ordered AlP0.75As0.25 (Cm) by mBJ => theoretical largest eigenvalue gap in the neighborhood of the Fermi level 2.232 eV, theoretical E_gap (HOMO-LUMO) 2.232 eV
theta-aluminium oxide, V_O (q = 0) center (site 2 of 3), 30 atoms/cell by PBE0@PBE => theoretical largest eigenvalue gap in the neighborhood of the Fermi level 5.346 eV, theoretical E_gap (HOMO-LUMO) 5.346 eV [observed: undoped Al2O3 (θ, C2/m): band gap 7.4 eV]
SnSiO4 (Cmmm), Ga substituting for Si, 12.5% Ga by GGA-PBE => theoretical largest eigenvalue gap in the neighborhood of the Fermi level 1.789 eV, theoretical E_gap (HOMO-LUMO) 0.000 eV
hexagonal lanthanum oxysulfide, O_i (q = 0) center, 30 atoms/cell by HSE03 => theoretical largest eigenvalue gap in the neighborhood of the Fermi level 3.611 eV, theoretical E_gap (HOMO-LUMO) 3.611 eV
RbCl (rubidium chloride) (Cmmm), (110) biaxial strain, ε_∥ = -1.2% by PBE+D3(BJ) => theoretical largest eigenvalue gap in the neighborhood of the Fermi level 5.078 eV, theoretical E_gap (HOMO-LUMO) 5.078 eV [observed: unstrained RbCl (Fm-3m): band gap 8.29 eV]
ordered Mg0.5Cd0.5S0.5Se0.5 (P3m1), Sb_Mg center, 1 in every 9 substituted by B3LYP => theoretical largest eigenvalue gap in the neighborhood of the Fermi level 1.769 eV, theoretical E_gap (HOMO-LUMO) 0.246 eV, net μ_spin per cell 1 μ_B, largest on-site spin moment 0.029 μ_B
Zr3Sn3N8 (R-3m), neutral Zr vacancy (6-fold site), 28-atom cell by PBE0 => theoretical largest eigenvalue gap in the neighborhood of the Fermi level 1.678 eV, theoretical E_gap (HOMO-LUMO) 0.000 eV, net μ_spin per cell 4 μ_B, largest on-site spin moment 0.428 μ_B
H2CdO2 (P-3m1), Al substituting for Cd, under +1% of biaxial strain in the (0001) plane (on the ordered crystal's own axes), 1 in 6 by SCAN => theoretical largest eigenvalue gap in the neighborhood of the Fermi level 1.702 eV, theoretical E_gap (HOMO-LUMO) 0.000 eV [observed: H2CdO2 (P-3m1): band gap 4.45 eV (nanostructure, 40 nm, optical absorption)]
chalcopyrite silver aluminum disulfide (I-42d), Te_S center, 1 in every 16 substituted by HSE06@PBE => theoretical largest eigenvalue gap in the neighborhood of the Fermi level 2.672 eV, theoretical E_gap (HOMO-LUMO) 2.672 eV [observed: undoped AgAlS2 (I-42d): band gap 3.13 eV (single crystal, room-temperature gap)]
MgSnGeO5 (Amm2), N_O center (site 6 of 6), 1 in every 30 substituted by HSE06 => theoretical largest eigenvalue gap in the neighborhood of the Fermi level 3.240 eV, theoretical E_gap (HOMO-LUMO) 3.240 eV, net μ_spin per cell 1 μ_B, largest on-site spin moment 0.669 μ_B
high-temperature clinoenstatite (magnesium metasilicate), N_O center (3-fold site), doped with 8.33% nitrogen by GGA-PBEsol => theoretical largest eigenvalue gap in the neighborhood of the Fermi level 2.824 eV, theoretical E_gap (HOMO-LUMO) 0.917 eV [observed: undoped MgSiO3 (enstatite, Pbca): band gap 8.8 eV (300 K, normal-incidence specular reflectance)]
ordered Sn2Si0.5Ge0.5N4 (Pm) by HSE06 => theoretical largest eigenvalue gap in the neighborhood of the Fermi level 1.969 eV, theoretical E_gap (HOMO-LUMO) 1.969 eV
BN (boron nitride) (Fmm2), (010) biaxial strain, ε_∥ = +0.75% by GFN1-xTB (tight binding) => theoretical largest eigenvalue gap in the neighborhood of the Fermi level 3.715 eV, theoretical E_gap (HOMO-LUMO) 3.715 eV [observed: unstrained BN (phase not stated): band gap 6.4 eV (300 K, indirect)]
Na2HCl (C2/m), S_Cl center, +0.5% biaxial strain in the (10-10) plane (cubic {211}), 1 in 9 substituted by PBE+D3(BJ) => theoretical largest eigenvalue gap in the neighborhood of the Fermi level 3.512 eV, theoretical E_gap (HOMO-LUMO) 0.232 eV
AlB3N4 (P-4m2), Hg_B center (site 2 of 2), doped with 8.33% mercury by r²SCAN => theoretical largest eigenvalue gap in the neighborhood of the Fermi level 2.709 eV, theoretical E_gap (HOMO-LUMO) 0.000 eV
AlPO4 (aluminum orthophosphate) (I-4), Pb_Al center, -1% biaxial strain in the (001) plane, 1/8 doping by r2SCAN+rVV10 => theoretical largest eigenvalue gap in the neighborhood of the Fermi level 4.088 eV, theoretical E_gap (HOMO-LUMO) 0.680 eV [observed: undoped AlPO4 (phase not stated): optical gap 8.1 eV]
InAl2N3 (P3m1), Cd_Al center (site 2 of 4), 1 in every 12 substituted by r²SCAN => theoretical largest eigenvalue gap in the neighborhood of the Fermi level 0.917 eV, theoretical E_gap (HOMO-LUMO) 0.040 eV
NaZnP (P4/nmm) by HSEsol => theoretical largest eigenvalue gap in the neighborhood of the Fermi level 1.737 eV, theoretical E_gap (HOMO-LUMO) 1.737 eV
LaSc2S4I (P4/mmm) by GGA-PBEsol => theoretical largest eigenvalue gap in the neighborhood of the Fermi level 0.688 eV, theoretical E_gap (HOMO-LUMO) 0.688 eV
ordered LiTa0.5Nb0.5O3 (R3), Pb_Li center (site 1 of 2), 1 in every 8 substituted by r²SCAN => theoretical largest eigenvalue gap in the neighborhood of the Fermi level 2.487 eV, theoretical E_gap (HOMO-LUMO) 0.000 eV
ScIn2Al3N6 (P3m1), Sn_In center (site 1 of 2), 1 in every 6 substituted by GGA-PBE => theoretical largest eigenvalue gap in the neighborhood of the Fermi level 0.826 eV, theoretical E_gap (HOMO-LUMO) 0.000 eV
ordered Ge0.5Si0.5O2 (I-4) by GGA-PBEsol => theoretical largest eigenvalue gap in the neighborhood of the Fermi level 4.748 eV, theoretical E_gap (HOMO-LUMO) 4.748 eV
GaAlO3 (Cm) by GGA-PBE => theoretical largest eigenvalue gap in the neighborhood of the Fermi level 2.920 eV, theoretical E_gap (HOMO-LUMO) 2.920 eV [observed: GaAlO3 (alloy, R-3c): band gap 6.45 eV (film, XPS energy-loss onset)]
NiPS3 (nickel thiophosphate) (C2/m), Ni_S (q = 0) center (site 2 of 2), 30 atoms/cell by vdW-DF => theoretical largest eigenvalue gap in the neighborhood of the Fermi level 0.357 eV, theoretical E_gap (HOMO-LUMO) 0.357 eV [observed: NiPS3 (C2/m): optical gap 1.8 eV (roughly, the onset of absorption above weak d–d peaks, between 10 and 400 K, by spectroscopic ellipsometry, on a single crystal)]
ordered Mg0.5Zn0.5O (P3m1), V_Zn (q = 0) center, 36 atoms/cell by HSEsol => theoretical largest eigenvalue gap in the neighborhood of the Fermi level 2.770 eV, theoretical E_gap (HOMO-LUMO) 0.061 eV, net μ_spin per cell 2 μ_B, largest on-site spin moment 0.344 μ_B [observed: Mg0.5Zn0.5O (alloy): band gap 4.5 eV (film)]
N-phase sodium niobium oxide, Li_Na center, 1 in every 8 substituted by HSE06@PBE => theoretical largest eigenvalue gap in the neighborhood of the Fermi level 4.725 eV, theoretical E_gap (HOMO-LUMO) 4.725 eV [observed: undoped NaNbO3 (Pbcm): band gap 3.4 eV (photoconductivity)]
ZrCoBi (F-43m), neutral Bi vacancy, 24-atom cell by GGA-PBEsol => theoretical largest eigenvalue gap in the neighborhood of the Fermi level 0.348 eV, theoretical E_gap (HOMO-LUMO) 0.000 eV
Al3PAsSb (Cm), P_Sb (q = 0) center, 36 atoms/cell by HSE06 => theoretical largest eigenvalue gap in the neighborhood of the Fermi level 1.631 eV, theoretical E_gap (HOMO-LUMO) 1.631 eV
YAgO2 (P63/mmc), under +1.2% of biaxial strain in the (0001) plane (on the ordered crystal's own axes) by GGA-PBE => theoretical largest eigenvalue gap in the neighborhood of the Fermi level 2.545 eV, theoretical E_gap (HOMO-LUMO) 2.545 eV
ordered Ge0.25Si0.75O2 (P-4), Ga_Si center (site 1 of 2), 1 in every 6 substituted by HSE06@PBE => theoretical largest eigenvalue gap in the neighborhood of the Fermi level 4.514 eV, theoretical E_gap (HOMO-LUMO) 1.922 eV, net μ_spin per cell 1 μ_B, largest on-site spin moment 0.268 μ_B
TiSnS4 (P-3m1), V_Sn (q = 0) center, 24 atoms/cell by r2SCANh => theoretical largest eigenvalue gap in the neighborhood of the Fermi level 1.076 eV, theoretical E_gap (HOMO-LUMO) 1.076 eV
SnSi5C6 (P3m1), V_Si (q = 0) center (site 5 of 5), 36 atoms/cell by PBE+D3 (remark: doubtful: the moment doesn't fit the electron count, so bands are partly filled on this k-mesh) => theoretical largest eigenvalue gap in the neighborhood of the Fermi level 0.641 eV, theoretical E_gap (HOMO-LUMO) 0.000 eV